* NiSrSi (P4/nmm): r2SCAN meta-GGA density of states within about 0.4 eV of the Fermi level 0.645 states/eV per atom, highest zone-centre vibration of the computed cell 360.4 cm⁻¹
* Mg2SrH6 (P-31m): optPBE-vdW energy of formation -0.40 eV per atom
* As2SSe2 (R-3m), +3% equibiaxial strain in (0001), other strain components zero: HSE06+D3(BJ) calculated smallest direct gap 0.656 eV, energy relative to the unstrained cell 18.86 meV/atom, mean in-plane stress, positive in tension 4.655 GPa
* Ti6ZnSn2 (P-62m): r2SCAN meta-GGA volume 18.1 Å³ per atom
* AgFe2IO6 (R3): HISS net moment 0.00 μB per atom
* hafnon (HfSiO4), +1% (110) biaxial strain: SevenNet-l3i5 (machine-learned potential) volume 11.1 Å³ per atom [lab value: unstrained HfSiO4 (I41/amd): volume 10.73 Å³/atom (diffraction)]
* Ir3WTi4 (I4/mmm): r2SCAN meta-GGA density 13.19 g/cm³, mean distance to the nearest neighbour 2.680 Å, lattice constant a 4.412 Å, lattice constant c 12.31 Å, mean distance from the W site to its 8 nearest neighbours 2.684 Å
* 10H-ZnS (P63mc), -1.6% biaxial strain in the (0001) plane: Stillinger-Weber (force field) volume 19.5 Å³ per atom [lab value: unstrained ZnS (10-layer polytype, P63mc): volume 19.76 Å³/atom (diffraction)]